Computed values

r²SCAN predicts that a freestanding sheet of Sc$_{2}$Se$_{2}$Te (+2.4% biaxial strain in its plane) has a lowest optical phonon at the zone centre (negative if imaginary) of 57.35 cm⁻¹.

GGA-PBEsol predicts that Ga4PAs3 [Pm] (at 2 GPa) has a volume of 21.4 Å³ per atom.

PW91 gives PdPtV$_{6}$ [No. 123] a density of states within about 0.2 eV of the Fermi level of 1.286 states/eV per atom.

PET-OMat-S (machine-learned potential) predicts that alpha-AlNaO$_{2}$ [No. 166] (-2.4% biaxial strain in the (0001) plane) has a volume of 9.4 Å³ per atom.

AM05 gives CrTiCSi [No. 160] a density of states within about 0.2 eV of the Fermi level of 0.964 states/eV per atom and a mean Fermi velocity of 2.298 10⁵ m/s.

MS2 gives Si$_{6}$GeSn$_{5}$ [No. 156] a calculated band gap of 0.00 eV.

GGA-PBEsol gives Ru$_{4}$GeSi$_{3}$ [No. 146] a volume of 13.2 Å³ per atom.

r²SCAN gives W$_{2}$NbTaC$_{2}$N$_{2}$ [No. 25] (+1.5% biaxial strain in the (001) plane) (remark: doubtful) an energy relative to the unstrained cell of 12.00 meV/atom.

vdW-DF-cx predicts that Hf$_{3}$S$_{4}$Se$_{2}$ [No. 164] (P-3m1 order with 17% unlike pairs) (remark: doubtful: the gap is so narrow that the bands may be crossed or inverted) has a calculated smallest direct gap of 0.965 eV.

LDA predicts that MoNbN$_{2}$ [No. 164] (+2% biaxial strain in the (11-20) plane) has a density of states within about 0.2 eV of the Fermi level of 0.419 states/eV per atom.

GFN1-xTB (tight binding) gives In$_{6}$SbAs$_{2}$P$_{3}$ [No. 157] (-2% biaxial strain in the (0001) plane) an energy relative to the unstrained cell of 7.033 meV/atom and a mean in-plane stress, positive in tension of -2.027 GPa.

SevenNet-l3i5 (machine-learned potential) gives InAg$_{3}$Au [No. 160] a bulk modulus of 77 GPa.

GGA-PBEsol predicts that Au$_{5}$Sr [No. 191] (remark: doubtful) has a volume of 20.7 Å³ per atom. Experiment gives Au5Sr (P6/mmm) a volume of 21.10 Å³/atom (diffraction).

MACE-MPA-0 (machine-learned potential) gives Nb$_{2}$TaSrO$_{6}$ [No. 38] a shear modulus (Hill average) of 52.47 GPa and a Young's modulus (Hill average) of 139.8 GPa.

GGA-PBEsol predicts that HfZr$_{3}$O$_{8}$ [No. 215] has a mean electron effective mass of 1.19 electron masses.

GGA-PBE predicts that Mn$_{2}$Ta [No. 194] has a density of states within about 0.4 eV of the Fermi level of 1.387 states/eV per atom and a spin polarisation near the Fermi level of 0.58 %.

PBE+D3(BJ) gives ZnSiN2 [P-6m2] a density of 4.374 g/cm³, a mean distance to the nearest neighbour of 1.812 Å, a lattice constant a of 3.138 Å, a lattice constant c of 5.408 Å and a mean distance from the Si site to its 3 nearest neighbours of 1.812 Å.

PBE+U gives NiAgSrF$_{6}$ [No. 163] a largest spin moment on one atom of 1.830 μB.

RPBE gives 3C-AlN (+2% uniaxial strain along [001], other dimensions held) an energy relative to the unstrained cell of 3.739 meV/atom and a uniaxial stress, positive in tension of 5.513 GPa.

r²SCAN gives Ag2AuSn [F-43m] (on the lattice of Li2AuSn) a density of states within about 0.2 eV of the Fermi level of 0.220 states/eV per atom and a mean Fermi velocity of 11.56 10⁵ m/s.

r²SCAN predicts that V$_{4}$ZrC$_{3}$ [No. 194] (at 5 GPa) has a volume of 11.0 Å³ per atom.

GGA-PBE gives Mg$_{7}$SeTe$_{6}$ [No. 166] (+1.2% biaxial strain in the (0001) plane) a mean electron effective mass of 0.22 electron masses.

PET-OMAD-S (machine-learned potential) predicts that Sn$_{2}$CS [No. 194] (remark: without LO-TO splitting) has a highest zone-center phonon frequency of 289 cm⁻¹.

PBE+D3(BJ) predicts that Bi8Te9 [R-3m] has a formation energy of -0.21 eV per atom. Experiment gives Bi8Te9 (R-3m) a formation enthalpy of -286.9 kJ/mol (powder, 298 K, EMF of concentration cells).

GGA-PBEsol predicts that NbTaNa$_{2}$O$_{6}$ [No. 148] (remark: doubtful) has a mean electron effective mass of 0.47 electron masses.

GGA-PBEsol gives In$_{3}$HfN$_{4}$ [No. 221] a volume of 12.6 Å³ per atom.

GGA-PBEsol gives ZrHfSrBaO$_{6}$ [No. 47] (-0.5% uniaxial strain along [001]) a calculated band gap of 3.40 eV.

GGA-PBE gives Al$_{4}$Bi$_{2}$O$_{9}$ [No. 55] (-2% biaxial strain in the (001) plane) a volume of 12.1 Å³ per atom. Measurements on unstrained Al4Bi2O9 (Pbam) find a volume of 11.87 Å³/atom (diffraction).

PBE+U predicts that NiKNaF$_{4}$ [No. 107] (-1.2% biaxial strain in the (001) plane) has a net magnetic moment of 0.29 μB per atom.

Buckingham (force field) gives anatase TiO$_{2}$ [No. 141] (+2% biaxial strain in the (001) plane, other dimensions held) an energy relative to the unstrained cell of 13.83 meV/atom and a mean in-plane stress, positive in tension of 9.163 GPa.

HSE03 predicts that CsNC [Amm2] (on the lattice of CsNO) has a calculated smallest direct gap of 6.072 eV.

PET-OMat-S (machine-learned potential) gives Ag [No. 139] a volume of 17.9 Å³ per atom. In experiments on Ag (Fm-3m), the volume is 16.87 Å³/atom (diffraction).